First-principles data

[r2SCAN+rVV10] As2Se2O7 (Imm2, no. 44), (100) slab: γ_surf = 0.4 J/m2
[r2SCAN+rVV10] PdSeS (Cc), (11-1) surface (remark: may be polar): γ_surf = 0.9 J/m2
[r²SCAN] Li3Y13O10N6 (P4/mmm): shear modulus = 108 GPa, modulus of elasticity in tension = 264 GPa
[r2SCANh] Ca2CdZnTi4O12 (Pmmn): optical dielectric constant = 5.56, minimum optical phonon frequency at q = 0 = -122 cm^-1, highest zone-centre phonon wavenumber with the longitudinal-optical (LO) correction = 831 cm^-1
[r²SCAN] ZnCoAlO4 (Imma, no. 74): D_calc = 5.45 g cm⁻³, energy above the lowest-energy combination of other phases = 0 meV per atom, cohesion energy = 5.22 eV per atom
[r2SCAN+rVV10] ScAlRhTa3O6F12 (P3, no. 143): total magnetic moment per atom = 0.0 Bohr magnetons per atom
[PBEsol] Ta2CoNi4 (C2/m, no. 12): shear modulus = 97 GPa, modulus of elasticity in tension = 257 GPa
[r2SCAN+rVV10] LiTiPtTl (F-43m, no. 216): total magnetic moment per atom = 0.0 Bohr magnetons per atom
[r2SCAN+rVV10] LaTe2S (Cmcm, no. 63): volume = 29 A^3/atom
[HSE06] Cs2Hg2Cd4Te7 (P42nm): volume = 38 A^3/atom
[HSE06] Ra6ThO8 (Fm-3m, no. 225): calculated E_g (direct) = 3.57 eV
[r2SCAN+U] FeCr3O6 (R3, no. 146): volume = 10 A^3/atom
[r2SCAN fit to orders] TmCrS3 (P6322, no. 182), transition: Néel: MFA antiferromagnetic transition temperature T_N by energy-mapping analysis = 341 K, Curie–Weiss temperature Θ_CW from exchange parameters fitted to magnetic orderings = -381 K, width of the magnon spectrum from mapping the energies of magnetic orders onto a spin model = 57 meV, spin-wave speed c from a spin model fitted to the energies of magnetic orderings = 25.3 km/s
[HSE06] Ag2WO4 (Pnnm, no. 58): calculated E_g (direct) = 3.33 eV, calculated band gap in the presence of spin-orbit coupling = 3.31 eV, D_calc = 7.68 g cm⁻³, energy above the lowest-energy combination of other phases = -3 meV per atom; vs expt.: Ag2WO4 (Fd-3m): band gap 3.21 eV (powder, diffuse reflectance); Ag2WO4 (high-temperature, Pnn2): density 7.88 g/cm³
[PBEsol] MgMo2CN2 (P63/mmc): D_calc = 7.26 g cm⁻³, energy above the lowest-energy combination of other phases = 7 meV per atom, D(E_F) = 0.12 per eV per atom
[r2SCAN+rVV10] YTe3 (Cmcm, no. 63), wavelength: 633, thickness: 10: mean absorption cross section per unit volume of a small sphere in water at wavelengths from 400 to 700 nm = 22.4 μm² per μm³, mean absorption cross section per unit volume of a small sphere in water at wavelengths from 700 to 1350 nm = 1.8 μm² per μm³, imaginary part of the interband dielectric function averaged over 800–2500 nm = 16.6